Simulation summary

compound & symmetry & case & measured & theory & remark & result \\
\hline
monoclinic CaGe$_{3}$S$_{4}$ & Pm, no. 6 & - & - & rVV10 & - & bulk modulus 45 GPa \\
rhombohedral Ba$_{2}$BiO$_{6}$Sc & R-3, no. 148 & +1% biaxial strain in the (0001) plane & - & hybrid DFT (HSE06) & doubtful & energy relative to the unstrained cell 2.574 meV/atom; mean in-plane stress, positive in tension 2.777 GPa \\
SrCd2N2 & P-3m1 & - & - & r2SCAN+rVV10 & - & volume 16.5 Å³ per atom \\
monoclinic Au$_{4}$Cr & C2/m, no. 12 & +4.5% biaxial strain in the (001) plane, other dimensions held & - & HISS & - & theoretical band gap 0.00 eV \\
NbNiGe & P-62m & - & - & DFT (PBEsol) & - & bulk modulus 204 GPa \\
orthorhombic AlAs$_{3}$Ga$_{3}$P & Pmm2, no. 25 & - & - & r2SCAN+D4 & - & volume 21.9 Å³ per atom \\
zinc-blende ZnSe & F-43m & -1.5% uniaxial strain along [111] & unstrained ZnSe (zinc blende, F-43m): highest zone-centre phonon 205 cm⁻¹ (powder, 300 K, Raman scattering) & DFT (PBEsol) & without LO-TO splitting & highest zone-center phonon 215 cm⁻¹ \\
hexagonal N$_{2}$TiZr & P-6m2, no. 187 & - & - & DFT (PBEsol) & - & density 6.562 g/cm³; mean distance to the nearest neighbour 2.176 Å; lattice constant a 3.048 Å; lattice constant c 5.255 Å; mean distance from the Ti site to its 6 nearest neighbours 2.156 Å \\
rhombohedral CaNi$_{4}$O$_{8}$ & R-3m, no. 166 & -1.5% uniaxial strain along [0001], other dimensions held & - & DFT-LDA & - & magnetic moment 0.13 μB per atom \\
monoclinic GaSi$_{2}$Y$_{2}$ & C2/m, no. 12 & - & - & AM05 & - & density of states within about 0.4 eV of the Fermi level 0.478 states/eV per atom \\
tetragonal C$_{2}$SiTa$_{2}$V & I4mm, no. 107 & - & - & HISS & - & theoretical band gap 0.00 eV \\
tetragonal AsHNa$_{2}$ & I4mm, no. 107 & - & - & DFT (PBEsol) & - & volume 21.5 Å³ per atom \\